First-principles data

* A15 Mo3Si [Pm-3n]: DFT (PBEsol) E_form -0.4 eV/atom; vs measured: formation enthalpy -125 kJ/mol (give or take 0.016, at 298 K, by combustion calorimetry)
* Nb2MoCu [P4/mmm]: BEEF-vdW E_form 0.0 eV/atom